Simulation summary

| Compound | Space group | Case | measured | Method | Remark | Result |
|---|---|---|---|---|---|---|
| CaMn2F10 (calcium manganese fluoride) | C2 | - | - | PBE+U | - | largest local magnetic moment (spin contribution) 2.910 μB |
| CuSn3O4 (copper tin oxide) | P4mm | biaxially strained by +3% in the (001) plane | - | rev-vdW-DF2 | - | calculated energy gap 0.00 eV |
| Al2TaNbO8 | Cm | -2% biaxial strain in the (001) plane | - | GGA-PBE | - | maximum first-shell bond length around aluminum 1.939 Å; strain along the (001) plane normal 2.723 % |
| CsRbZrCl6 (cesium rubidium zirconium chloride) | F-43m | under uniaxial strain of +0.8% in the [110] direction | - | PW91 | - | calculated energy gap 3.64 eV |
| L21 Co2FeGe | - | - | - | PW91 | - | Fermi velocity averaged over the Fermi surface 2.874 10⁵ m/s; largest local magnetic moment (spin contribution) 2.872 μB |
| LaYSc2O6 (lanthanum yttrium scandium oxide) | Cm | under uniaxial strain of +2.25% in the [100] direction | - | GW (G0W0 from PBE) | - | calculated minimum direct band gap 5.080 eV |
| RbNb2O6 | Fd-3m | - | - | GGA-PBE | doubtful: it includes the strain energy of another functional's geometry | heat of formation -2.47 eV/atom |
| CuAu-type GaInP2 | - | biaxially strained by +1% in the (001) plane | unstrained GaInP2 (alloy, F-43m): highest zone-centre phonon 372 cm⁻¹ (infrared transmission) | GGA-PBE | without LO-TO splitting | ω_max(Γ) 320 cm⁻¹ |
| fluorite CdF2 | - | - | volume 13.03 Å³/atom (diffraction) | GGA-PBE | - | mean atomic volume 13.8 Å3/atom |
| TaNbMoP3 (tantalum niobium molybdenum phosphide) | P3m1 | - | - | PET-MAD-S 1.6 (machine-learned potential) | - | heat of formation -0.92 eV/atom |
| GaAl2As3 (gallium aluminum arsenide) | Imm2 | under uniaxial strain of -1.2% in the [100] direction | - | mBJ | - | direction-averaged hole mass mh (harmonic mean) 0.266 mₑ |
| Sc3Co2Si3 | Cmcm | - | - | WC | - | mean density of states in a window of roughly ±0.4 eV centred on EF 0.676 states/eV per atom |
| Mg2Zn3O5 (magnesium zinc oxide) | R3m | - | - | GGA-PBE | - | direction-averaged hole mass mh (harmonic mean) 0.811 mₑ |
| Al3P2As | P-3m1 | - | - | MACE-MPA-0 (machine-learned potential) | - | mean atomic volume 16.9 Å3/atom |
| Ti4SiAl3 | Cmmm | - | - | GGA-PBEsol | - | mean atomic volume 15.2 Å3/atom |
| Al4Te2SeS | P3m1 | at 8 GPa | - | r²SCAN+D4 | - | mean atomic volume 23.1 Å3/atom |
| Y3ScCu4 intermetallic | Im-3m | - | - | SevenNet-0 (machine-learned potential) | - | mean atomic volume 20.1 Å3/atom |
| GeSi4C | P3m1 | biaxially strained by +2% in the (0001) plane | - | GGA-PBEsol | doubtful | strain energy per atom 7.694 meV atom⁻¹ |
| Ta4CoAl7 | Imm2 | - | - | GGA-PBE | - | mass density 8.524 g/cm3; mean nearest-neighbor separation 2.718 Å; lattice constant a 3.898 Å; b 3.963 Å; cell parameter along the c axis 24.51 Å; average Ta-site bond length (12 nearest neighbors) 2.826 Å |
| Ge2SSe | R-3m | - | - | GGA-PBEsol | - | heat of formation -0.25 eV/atom |
| rock-salt PbSe | - | +2% biaxial strain parallel to (001), zero out-of-plane strain | unstrained PbSe (Fm-3m): zone-centre TO phonon 5.4 meV (far-infrared reflection) | PET-MAD-S 1.6 (machine-learned potential) | without LO-TO splitting | ω_max(Γ) 40 cm⁻¹ |
| Ti3GeO8 | Cmmm | - | - | GGA-PBEsol | - | heat of formation -2.75 eV/atom |
| Co4B3 (cobalt boride) | C2/c | biaxially strained by +1.5% in the (100) plane | - | GGA-PBE | - | total magnetic moment per atom 0.18 μB per atom |
| MgInAlO4 (magnesium indium aluminum oxide) | Imma | biaxially strained by -1.5% in the (001) plane | - | r2SCAN meta-GGA | - | maximum first-shell bond length around aluminum 1.968 Å; strain along the (001) plane normal 1.464 % |
| SnPbGe2 | Pmm2 | - | - | MACE-MPA-0 (machine-learned potential) | - | heat of formation 0.17 eV/atom |
| PtPdNi2Ge4 | Pm | +2% biaxial strain in the (001) plane | - | WC | doubtful: the average over energy may be far from the value at the Fermi level itself, and can even change the other way | mean density of states in a window of roughly ±0.2 eV centred on EF 0.294 states/eV per atom |
| Ag3Sb (silver antimonide) | Pmm2 | - | volume 18.93 Å³/atom (diffraction) | GGA-PBE | - | mean atomic volume 20.1 Å3/atom |
| TaMo2N3 | P-6m2 | - | - | PET-OMat-S (machine-learned potential) | - | heat of formation -0.64 eV/atom |
| Al4TeSe2S | - | ultrathin sheet, uniaxial strain of +1% in the sheet plane, transverse to the shortest primitive vector | - | PBEsol+D3 | doubtful | E_vac − E_VBM 5.29 eV |
| InGa2P3 (indium gallium phosphide) | P6_3mc | - | - | GFN1-xTB (tight binding) | - | C44 28.81 GPa; VRH Poisson's ratio 0.289; Vickers hardness HV from an empirical formula 5.319 GPa; polycrystalline longitudinal sound velocity 5.385 km/s; transverse elastic wave velocity in the polycrystal 2.932 km/s; θD from the mean sound velocity 340.2 K |
| Ge3Si5 | Amm2 | -1.6% uniaxial strain along [010] | - | GFN1-xTB (tight binding) | - | mean atomic volume 22.7 Å3/atom |
| Cu | Fm-3m | - | a = 3.62 Å (293 K), density 8.95 g/cm³ (300 K) | GGA-PBEsol | - | lattice constant a 3.555 Å; mass density 9.396 g/cm3; mean nearest-neighbor separation 2.514 Å |